First-principles data

Na₄BaSr₃As₄ (P4̄3m, cubic) / r2SCAN+SOC / mean electron mass: 0.21 electron masses
PbSn₃Se₃S (Amm2, orthorhombic) / GGA-PBEsol (remark: doubtful: the cell and its end members may not have kept one structure) / energy of mixing from PbSn3Se4 and PbSn3S4 in the Cmmm structure: 3.397 meV/atom
PdGa₂ (Fm3̄m, cubic) / LAK / volume: 18.4 Å³ per atom
NiAs-type IrSn (P63/mmc) / GGA-PBEsol / density of states within about 0.2 eV of the Fermi level: 0.397 states/eV per atom / mean Fermi velocity: 7.706 10⁵ m/s
wurtzite CdSe (P63mc), at 2 GPa / r²SCAN / lattice constant a: 4.291 Å / lattice constant c: 7.005 Å / density: 5.690 g/cm³ / mean distance to the nearest neighbour: 2.626 Å / shortest distance from Cd to its first shell of neighbours: 2.626 Å / longest distance from Cd to its first shell of neighbours: 2.631 Å [experiment: CdSe (P63mc) at ambient pressure: a = 6.05 Å, density 5.66 g/cm³]
Ta₃TiC₂ (P3̄m1, trigonal) / MACE-MPA-0 (machine-learned potential) / volume: 13.7 Å³ per atom
W2AlC (P63/mmc), -2.25% biaxial strain in the (10-10) plane / HSE / theoretical band gap: 0.00 eV
Sn₃NbGa₂N₂ (P3m1, trigonal) / BEEF-vdW / density of states within about 0.2 eV of the Fermi level: 0.415 states/eV per atom
Ti4GaGe (P4/mmm) / GGA-PBEsol / resistivity at 300 K: 53.2 μΩ cm
W3MoSO7 (Pm) / MN15 / theoretical band gap: 2.71 eV
Cu2Ga3 (P-3m1) / r2SCAN+SOC / energy of formation: -0.04 eV per atom
NiSn (P6₃/mmc, hexagonal) / PET-MAD-S 1.6 (machine-learned potential) / volume: 17.0 Å³ per atom [experiment: volume 18.18 Å³/atom (diffraction)]
AgGa₃As₂Te₂ (P4̄m2, tetragonal) / r²SCAN / bulk modulus: 58 GPa
Pt₃Sn₂Pb (R32, rhombohedral) / r²SCAN / density of states within about 0.4 eV of the Fermi level: 0.383 states/eV per atom
Y₃GaAlN₅ (I4mm, tetragonal) / r²SCAN (remark: doubtful) / mean electron mass: 0.16 electron masses
Ga3AlAs4 (P-43m), on the lattice of Ga3AlP4 / HSE / theoretical smallest direct gap: 1.915 eV [experiment: Ga0.75Al0.25As (alloy, F-43m): band gap 1.81 eV (film, 300 K, direct, reflectivity)]
NbCuNi₆ (Cmmm, orthorhombic), under an applied pressure of 8 GPa / PET-OMat-S (machine-learned potential) (remark: without LO-TO splitting) / top optical phonon: 295 cm⁻¹
Pb₆S₃Se₂Te (C2/m, monoclinic) / PET-MAD-S 1.6 (machine-learned potential) (remark: without LO-TO splitting) / top optical phonon: 183 cm⁻¹
LaTaO4 (Cmc21), +1% uniaxial strain along [010] / r²SCAN / volume: 13.8 Å³ per atom [experiment: unstrained LaTaO4 (Cmc21): volume 13.63 Å³/atom (diffraction)]
Nb₂WMo₄ (R3m, rhombohedral) / r²SCAN / resistivity from phonons at 300 K (in the basal plane): 5.752 μΩ cm / resistivity from phonons at 300 K (along c): 6.307 μΩ cm / electron-phonon coupling constant λ: 0.263 / electrons' mean free path at 300 K: 16.03 nm
Ga₄NP₂As (Pm, monoclinic) / HSE / volume: 18.4 Å³ per atom
L12 PdAu₃ / GGA-PBEsol / volume: 16.4 Å³ per atom
Zn₂HgAsI₃ (Pm, monoclinic), (010) plane strained biaxially by +1.6% / HSE / lattice constant a: 7.341 Å / lattice constant b: 4.461 Å / lattice constant c: 7.827 Å / density: 5.099 g/cm³ / mean distance to the nearest neighbour: 2.569 Å / shortest distance from Hg to its first shell of neighbours: 2.510 Å
F (Fmmm, orthorhombic), under an applied pressure of 1 GPa / PBEsol+D3 / volume: 13.4 Å³ per atom
GaB₄As₃PSb (P1, triclinic) / DFT-LDA (remark: doubtful: it includes the strain energy of another functional's geometry) / energy of formation: 0.01 eV per atom
MnCuF6 (R-3) / GGA-PBEsol (remark: not the ground state) / bulk modulus: 34 GPa
Cu2InAlSSe3 (P1) / MACE-MPA-0+D3(BJ) (machine-learned potential) (remark: without LO-TO splitting) / top optical phonon: 396 cm⁻¹
Zr₂S₃Se (Pm, monoclinic) / vdW-DF-cx / mean electron mass: 0.51 electron masses
Cd₂SSe (R3m, rhombohedral), +3% biaxial (0001) strain at constant perpendicular cell length / GGA-PBEsol / energy relative to the unstrained cell: 17.64 meV/atom / mean in-plane stress, positive in tension: 3.376 GPa
Ti4WRu3 (P4/mmm) / r²SCAN / lowest optical phonon at the zone centre (negative if imaginary): 77.85 cm⁻¹
Ag₄Zn₂Si₂Se₃S₅ (P1, triclinic), under uniaxial strain of +3% in the [100] direction / r²SCAN / theoretical smallest direct gap: 1.886 eV
ScRhCu₂ (P4/mmm, tetragonal) / TM / volume: 13.9 Å³ per atom